Calculated properties

At the DFT (PBEsol) level, Li3Ag [Fm-3m] (remark: without LO-TO splitting) shows a highest Γ-point phonon frequency of 362 cm^-1.
At the SevenNet-0 (machine-learned potential) level, NaCl-type hafnium carbide (+1% (001) biaxial strain) (remark: without LO-TO splitting) shows a highest Γ-point phonon frequency of 366 cm^-1.
According to SevenNet-0+D3(BJ) (machine-learned potential), LaYAl2O6 [R32] (remark: without LO-TO splitting) has a highest Γ-point phonon frequency of 752 cm^-1.
According to SevenNet-l3i5 (machine-learned potential), AlBN2 [R3m] (+1% biaxial strain in the (0001) plane) (remark: without LO-TO splitting) has a highest Γ-point phonon frequency of 975 cm^-1.
According to PET-MAD-S 1.6 (machine-learned potential), WMo2 [P-3m1] (+1% (0001) biaxial strain) (remark: without LO-TO splitting) has a highest Γ-point phonon frequency of 193 cm^-1.
At the DFT (PBE) level, 4H-zinc sulfide [P6_3mc] (+2.4% (0001) biaxial strain) (remark: without LO-TO splitting) shows a highest Γ-point phonon frequency of 317 cm^-1. In experiments on unstrained ZnS (F-43m), the highest zone-centre phonon is 277 cm⁻¹ (Raman scattering at room temperature).
At the PET-MAD-S 1.6 (machine-learned potential) level, B4PAsSb2 [P3m1] (remark: without LO-TO splitting) shows a highest Γ-point phonon frequency of 756 cm^-1.
According to DFT (PBEsol), Cs2O6IBr [Cm] (remark: without LO-TO splitting) has a highest Γ-point phonon frequency of 784 cm^-1.
At the DFT (PBEsol) level, GeSi3O8 [Immm] (remark: without LO-TO splitting) shows a highest Γ-point phonon frequency of 904 cm^-1.
At the DFT (PBEsol) level, Zr3Sn [Fm-3m] (+3% uniaxial strain along [111]) (remark: without LO-TO splitting) shows a highest Γ-point phonon frequency of 188 cm^-1.
At the DFT (PBE) level, niobium phosphide (NbP) [P-6m2] (remark: without LO-TO splitting) shows a highest Γ-point phonon frequency of 361 cm^-1. In the lab, NbP (non-centrosymmetric body-centred tetragonal (NbAs type), I41md) shows a highest zone-centre phonon of 389.2 cm⁻¹ (single crystal, 300 K, polarized micro-Raman).
At the DFT (PBE) level, NaFeAs [P4/nmm] (+2% uniaxial strain along [001]) (remark: doubtful; without LO-TO splitting) shows a highest Γ-point phonon frequency of 297 cm^-1. Experimentally, unstrained NaFeAs (P4/nmm) has a highest zone-centre phonon of 281 cm⁻¹ (single crystal, polarised Raman scattering).
At the MACE-MPA-0 (machine-learned potential) level, ScSn2BiO6 [P4/mmm] (remark: without LO-TO splitting) shows a highest Γ-point phonon frequency of 662 cm^-1.
According to LAK, wurtzite aluminum phosphide (remark: without LO-TO splitting) has a highest Γ-point phonon frequency of 447 cm^-1.
At the DFT (PBEsol) level, potassium hexafluorogermanate (K2GeF6) [P-3m1] (remark: without LO-TO splitting) shows a highest Γ-point phonon frequency of 583 cm^-1. Experimentally, it has a highest zone-centre phonon of 630 cm⁻¹ (powder, Raman).
At the DFT (PBE) level, Li2HOI [Pnma] ([100], [010] shear strain component = +3.6%) (remark: without LO-TO splitting) shows a highest Γ-point phonon frequency of 3564 cm^-1.